{"compound": "Na3LaH2O2", "space_group": "I4/mmm, tetragonal", "method": "HSE06 hybrid DFT", "calculated band gap [eV]": 4.54}
{"compound": "Rb4Li8Bi3", "space_group": "P-3m1", "method": "r2SCAN+rVV10", "calculated band gap [eV]": 0.00}
{"compound": "Zn5NiS5", "space_group": "I-4, tetragonal", "method": "HSE06 hybrid DFT", "calculated band gap [eV]": 1.36}
{"compound": "CaLa2O3(CO3)", "space_group": "P-62m, hexagonal", "method": "HSE06 hybrid DFT", "calculated band gap [eV]": 5.47}
{"compound": "cubic perovskite SrMnO3", "measured": "SrMnO3 (4H hexagonal perovskite, P63/mmc): band gap 2.5 eV (film, UV-Vis transmission)", "method": "HSE06 hybrid DFT", "calculated band gap [eV]": 1.98}
{"compound": "κ-Ga2O3", "measured": "band gap 4.9 eV (κ)", "method": "HSE06 hybrid DFT", "calculated band gap [eV]": 4.28}
{"compound": "AlVO3", "space_group": "R-3, rhombohedral", "method": "HSE06 hybrid DFT", "calculated band gap [eV]": 3.02}
{"compound": "WSi2O7", "space_group": "P4212, tetragonal", "method": "HSE06 hybrid DFT", "calculated band gap [eV]": 4.84}
{"compound": "Ba4Sr2C9", "space_group": "C2/m", "method": "HSE06 hybrid DFT", "calculated band gap [eV]": 0.87}
{"compound": "BaTiSe3", "space_group": "Pnma", "measured": "BaTiSe3 (P31c): band gap 0.2 eV (lowest absorption edge in polarised infrared transmission)", "method": "HSE06 hybrid DFT", "calculated band gap [eV]": 0.59}
{"compound": "Zr3Ta3N", "space_group": "Fd-3m, cubic", "method": "HSE06 hybrid DFT", "calculated band gap [eV]": 0.00}
{"compound": "KCaV3O9", "space_group": "P-6c2, hexagonal", "method": "r2SCAN meta-GGA", "calculated band gap [eV]": 3.34}
{"compound": "GeSi38BC39As", "space_group": "P1, triclinic", "method": "DD-r2SCANH with spin-orbit coupling", "calculated band gap [eV]": 3.20}
{"compound": "Ni8Al15SiO32", "space_group": "Cmm2, orthorhombic", "method": "r2SCAN meta-GGA", "calculated band gap [eV]": 0.00}
{"compound": "K27Li5Si32", "space_group": "R3", "method": "HSE06 hybrid DFT", "calculated band gap [eV]": 2.12}
{"compound": "Ba3Sn2As4", "space_group": "P21/c, monoclinic", "method": "G0W0 with spin-orbit coupling", "calculated band gap [eV]": 1.41}
{"compound": "LiBi3O8", "space_group": "Immm", "method": "r2SCAN+rVV10", "calculated band gap [eV]": 0.00}
{"compound": "PdAl5F18", "space_group": "P-1, triclinic", "method": "HSE06 hybrid DFT", "calculated band gap [eV]": 2.92}
{"compound": "Cd15PdTe15", "space_group": "Pmn21, orthorhombic", "method": "HSE06 hybrid DFT", "calculated band gap [eV]": 0.95}
{"compound": "Si20S39", "space_group": "P1, triclinic", "method": "DD-RSH-CAM", "calculated band gap [eV]": 3.77}
{"compound": "CsGaSe2-mC16", "space_group": "C2/c", "method": "HSE06 hybrid DFT", "calculated band gap [eV]": 3.54}
{"compound": "Sr2ScW2N6", "space_group": "I4/mmm", "method": "r2SCAN meta-GGA", "calculated band gap [eV]": 0.00}
{"compound": "T2-MgAl2C2", "method": "DD-RSH-CAM", "calculated band gap [eV]": 2.63}
{"compound": "ZnBe2O3", "space_group": "Imm2, orthorhombic", "method": "r2SCAN+rVV10", "calculated band gap [eV]": 3.92}